zinc-blende CdTe | vdW-DF3-opt2 | volume per atom: 35 Å3/atom; vs lab value: volume = 34.01 Å³/atom (diffraction)
KLi2As in Fm-3m | PBE | E_form: -0.5 eV/atom
Mn7CuSi13 in Cc, monoclinic | r2SCAN (remark: without LO-TO splitting) | top zone-centre optical mode: 569 cm^-1
Ba2CdBr6 in P-62m | r²SCAN+rVV10 | density: 5.35 g/cc | cohesion energy: 3.59 eV/atom
CsSbO(OH)4 in I-4 | HSE06 | calculated E_g^dir: 5.05 eV | density: 4.24 g/cc
NaAs4O6Cl in C2/m, monoclinic | HSE06 | calculated E_g^dir: 4.76 eV
Sr4As2O in I4/mmm | r2SCAN | calculated bandgap energy: 1.6 eV
GdF3 in P63/m | derived from harmonic phonons (r²SCAN, with PBEsol's Born charges) | volumetric lattice heat capacity C_V/V at 298 K from r2SCAN harmonic phonons: 2.54 MJ/(m³·K)
SrC4O4 in I-4m2, tetragonal | PBEsol, on the structure from r²SCAN, of the electrons alone, at long wavelengths | n (PBEsol): 1.743 | PBEsol birefringence: 0.404
Pb2Sb2Te5 in P-3m1, trigonal | r²SCAN+rVV10 | volume per atom: 33 Å3/atom
Na3BP2 in C2/m, monoclinic | r2SCAN | electronic dielectric permittivity ε_el (r2SCAN meta-GGA): 4.84
AlRhSb2O8 in Imm2, orthorhombic | a learned potential, quasi-harmonic to first order, on a structure that the potential relaxed and DFT didn't | orientationally averaged coefficient of linear thermal expansion α at room temperature from a machine-learned interatomic potential: 3.5 10⁻⁶/K | mean linear thermal expansion coefficient from 300 to 1000 K predicted by a machine-learning potential: 5.1 10⁻⁶/K | Grüneisen γ (300 K, ML potential): 0.90 | (∂P/∂T)_V at room temperature from a machine-learned interatomic potential: 2.40 MPa/K | linear thermal expansion coefficient along the a axis at room temperature from a machine-learning potential: 3.9 10⁻⁶/K | coefficient of thermal expansion in the b direction at room temperature calculated with a machine learning interatomic potential: 3.6 10⁻⁶/K
TiTa6W in Pm-3, cubic | r²SCAN+rVV10 | magnetic moment: 0.0 μB per atom
MgBiSb2 in P4/mmm, tetragonal | r²SCAN+rVV10 | lowest plasma energy ħω_p over all polarisations: 6.73 eV | solar-weighted absorptance of a planar surface: 10 % | LSPR quality factor −ε′/ε″ (λ = 300 nm): 0.00
Li3Ga8 in Immm, orthorhombic | PBE | magnetic moment: 0.0 μB per atom
ordered GaSn0.5Ge0.5O4B in P2_1/m, monoclinic, gap: G0W0 | G0W0 from r²SCAN | calculated minimum direct G0W0 band gap without excitonic effects: 5.17 eV
SnNbS2 in P63/mmc | r2SCAN | root mean square Fermi velocity: 7.52 10⁵ m/s | middle plasma frequency divided by the lowest: 2.3
KYS2 in R-3m | DD-r²SCANH with spin-orbit coupling | DD-r2SCANH minimum direct gap minus fundamental gap: 0.80 eV
In3TaSe2 in P-6m2, hexagonal | PBEsol | volume per atom: 24 Å3/atom
Ga4P3HS in Pmn2_1, orthorhombic | r²SCAN+D4 (remark: or more) | hole effective mass in the heaviest direction: 50 m_0
La2TeI2 in R-3m | rev-vdW-DF2 | density: 5.73 g/cc | formation energy with respect to competing phases: -1 meV/atom | density of states at the Fermi energy: 0.56 per eV per atom
LiPdCuSi in F-43m, cubic | r2SCAN | magnetic moment: 0.0 μB per atom
BaCuBiSb in I4/mmm, tetragonal | r2SCAN | magnetic moment: 0.0 μB per atom
double perovskite La2MgPtO6 | r2SCAN | volume per atom: 12 Å3/atom
Ca3Y2Ti3O12 in Ia-3d, cubic | r2SCAN | density: 3.87 g/cc | formation energy with respect to competing phases: 19 meV/atom | cohesion energy: 6.67 eV/atom
Ca4BiAsI2 in R-3m | r²SCAN+rVV10 | Raman shift of the most intense peak: 212 cm^-1 | dS/dΩ of the strongest Raman line with ω > 50 cm⁻¹: 3322.6 10⁻⁹ per cm and steradian | combined scattering efficiency of all Raman peaks above 50 cm⁻¹ (longitudinal optical phonons omitted): 4237.8 10⁻⁹ per cm and steradian | integrated intensity of the strongest Raman peak relative to the total above 50 cm⁻¹ (LO modes excluded): 78 % | highest Γ-point phonon frequency without LO–TO splitting: 223 cm^-1
Cs4NaBi2 in R-3m, rhombohedral | r²SCAN+rVV10 | magnetic moment: 0.0 μB per atom
Pd2PtH2 in Cc, monoclinic | r2SCAN | calculated bandgap energy: 0.0 eV
ordered Hf0.25Zr0.5Ti0.25 in P-6m2, hexagonal | PBE | E_form: 0.0 eV/atom
NaRuO2 in C2/m | r2SCAN | volume per atom: 11 Å3/atom; vs lab value: NaRuO2 (R-3m): volume = 10.84 Å³/atom (diffraction)
CdIn2Se4 in I-42m, tetragonal | r²SCAN+rVV10 | density: 5.50 g/cc | cohesion energy: 3.20 eV/atom; vs lab value: CdIn2Se4 (P-42m): density = 5.54 g/cm³ (direct experimental density, not x-ray)
K2NbO3(OH) in P1, triclinic | r2SCAN | high-frequency dielectric constant: 3.67 | wavenumber of the lowest optical phonon at the Γ point: 63 cm^-1 | maximum phonon frequency ω_max at Γ (with NAC): 3764 cm^-1 | average frequency ω_avg of the polar lattice vibrations: 68 cm^-1